First-principles data

1. MgZn2Al2Si3N8 [Pm]: HSE06@PBE computed bandgap 3.61 eV
2. MoAl12 [Im-3], Mo_Al×, Al-rich limit, 26-atom supercell: LDA (remark: doubtful: it includes the strain energy of another functional's geometry) formation enthalpy 2.28 eV
3. CdI2-type MgI2 [P-3m1], sheet, 1 layer: PBE+D3(BJ) ionization energy 6.35 eV
4. LaNiZnSi [Cmmm], (100) surface, 10.4 Å film: PBE work function 3.59 eV
5. Sc5InN6 [C2/m], (100) surface, 4.8 Å film: HSE03 work function 3.26 eV
6. α-quartz SiO2 [P3221]: r²SCAN (remark: doubtful: it includes the strain energy of another functional's geometry) formation enthalpy -2.93 eV per atom; vs measured: formation enthalpy = -910.7 kJ/mol (alpha quartz, single crystal, 298.15 K)
7. ordered GaP0.4As0.6 (100) [Imm2], 7.9 Å thick: LDA (remark: doubtful: the k-points may have missed a band edge, or a crossing of bands) electron affinity (EA) 4.12 eV
8. Ga2AlP3 [Imm2], S_P (next to 1 Al and 3 Ga), S doping level: 6.67%: r²SCAN a-axis length 3.863 Å, unit cell dimension b 11.60 Å, c lattice constant 5.432 Å, mean dopant–neighbour distance over the 4 closest atoms 2.446 Å, relative change in mean atomic volume -0.211 %
9. magnesite (MgCO3) [R-3c]: PBEsol a-axis length 4.648 Å, c lattice constant 14.88 Å; vs measured: a = 4.635, c = 15.019 Å (297 K, diffraction)
10. alpha-GeSe [Pnma], sheet, 2 layers: rev-vdW-DF2 ionization energy 4.71 eV; vs measured: GeSe (orthorhombic (GeS-type, Pnma)): ionisation energy = 5.47 eV (photoemission)
11. ordered Si1.5Ge0.5C [P3m1]: PBEsol a-axis length 3.277 Å, c lattice constant 8.898 Å
12. Zr2W2C3 [R3m], Vac_W× (site 1 of 2), calculated in a cell of 28 atoms: r²SCAN average outward displacement of the defect's nearest neighbors 0.036 Å, largest atomic shift in the host crystal 0.259 Å
13. W3Ge2Si4 [Fmm2]: PBE electronic DOS in a window of about ±0.2 eV centered on the Fermi energy 0.139 states/eV per atom
14. HfZr2Se6 [P-31m]: PBE+D3(BJ) (remark: doubtful: the gap is so narrow that the bands may be crossed or inverted) computed minimum direct energy gap 1.059 eV
15. PdNiSi4 [R-3m], Vac_Si× (10-fold site), 24-atom supercell, referenced to the pure elements: MACE-MPA-0 (machine-learned potential) (remark: doubtful: it relaxed to a cell whose proportions differ from the given one's by over 8%) formation enthalpy 0.46 eV
16. HfTiO4 [C2/m], neutral H interstitial, 36-atom cell: PBEsol computed largest energy gap near the Fermi level 3.303 eV, computed E_LUMO − E_HOMO 0.172 eV; vs measured: HfTiO4 (orthorhombic, Pbcn): optical gap = 3.42 eV (film, annealed, indirect allowed transition, XPS Hf:Ti 0.38:0.62, optical absorption)
17. Ga3P2As (010) [Cm], 5.8 Å thick: PBE+D3(BJ) (remark: doubtful: it includes the strain energy of another functional's geometry) specific surface energy 0.96 J/m^2
18. Pb6S5Se [P2/m]: HSE06@PBE computed largest energy gap near the Fermi level 0.737 eV, computed E_LUMO − E_HOMO 0.737 eV
19. Hf2ZrS4Te2, isolated sheet: PBE electron affinity (EA) 4.95 eV
20. zinc blende tin carbide, Ga_Sn, 1/16 substitution: MACE-MPA-0+D3(BJ) (machine-learned potential) substitution energy E_sub -0.14 eV
21. LiBeAs [P4/nmm], Vac_Li×, 48-atom supercell, referenced to the pure elements: PBE formation enthalpy 1.38 eV
22. Y3Ag3Pb2Si [P-62m]: PET-MAD-S 1.6 (machine-learned potential) second-order elastic constant C44 51.04 GPa, maximum zone-centre phonon frequency ω_max of the modelled cell 234.9 cm^-1, YAgPb–YAgSi mixing energy (P-62m endmembers as reference) 29.61 meV atom⁻¹, Poisson's ratio from the Hill-averaged bulk and shear moduli 0.271, longitudinal wave velocity of the polycrystalline aggregate 4.001 km/s, shear sound speed (polycrystalline) 2.244 km/s
23. NbMn (010) [Cmmm], 6.8 Å thick: PBE magnetic moment 0.58 Bohr magnetons per atom
24. YPtSn [F-43m]: r²SCAN computed bandgap 0.00 eV
25. beta-germanium nitride (0001), 7.7 Å thick: HSE06 computed minimum direct energy gap 1.978 eV
26. C40 tantalum disilicide (0001), 4.4 Å thick: PBEsol work function 4.41 eV; vs measured: TaSi2 (P6222): work function = 4.71 eV (298 K)
27. beta-Sn [I41/amd], (110) surface, 10.5 Å film: r²SCAN work function 4.34 eV; vs measured: Sn (β, I41/amd): work function = 4.39 eV (photoelectric threshold)
28. PtSn4 [Ccce], (110) surface, 8.5 Å film: PW91 electronic DOS in a window of about ±0.2 eV centered on the Fermi energy 0.478 states/eV per atom
29. ordered Hf0.5Ti0.5Se2 [P-3m1], Ti_Hf×, calculated in a cell of 24 atoms: PBE+D3(BJ) average outward displacement of the defect's nearest neighbors -0.070 Å, largest atomic shift in the host crystal 0.070 Å
30. Ta4NbVN6 [P3]: SCAN computed bandgap 0.00 eV
31. Mg4SSeTe2 [Amm2], I substituting for S, 1 in 4: PBEsol a-axis length 8.810 Å, unit cell dimension b 8.737 Å, c lattice constant 12.30 Å, mean dopant–neighbour distance over the 4 closest atoms 3.008 Å, relative change in mean atomic volume 3.781 %
32. PtPdGe2 [P2_1/m]: PBE (remark: doubtful: it includes the strain energy of another functional's geometry) formation enthalpy -0.45 eV per atom